rock-salt LiI; SCAN; polycrystalline shear modulus in the Voigt-Reuss-Hill approximation 14.34 GPa; Young's modulus (Voigt–Reuss–Hill average) 35.43 GPa; elastic stiffness constant C11 38.81 GPa; elastic stiffness constant C12 14.08 GPa; elastic stiffness constant C44 15.82 GPa; vs measured: shear modulus 10.89 GPa (rock salt, single crystal, 295 K, Hill average of single-crystal constants, ultrasonic pulse), Young's modulus 27.45 GPa (NaCl structure, polycrystal, 298 K, Voigt-Reuss-Hill average of single-crystal constants, from single-crystal elastic constants), C11 29.22 GPa (295 K, adiabatic constant), C12 14 GPa (300 K), C44 13.5 GPa (rock salt, single crystal)
hexagonal In2SeS (space group #186); PET-MAD-S 1.6+D3(BJ) (machine-learned potential); polycrystalline shear modulus in the Voigt-Reuss-Hill approximation 16.22 GPa; Young's modulus (Voigt–Reuss–Hill average) 41.51 GPa; elastic stiffness constant C11 73.90 GPa; elastic stiffness constant C12 26.79 GPa; elastic stiffness constant C13 12.86 GPa; elastic stiffness constant C33 43.67 GPa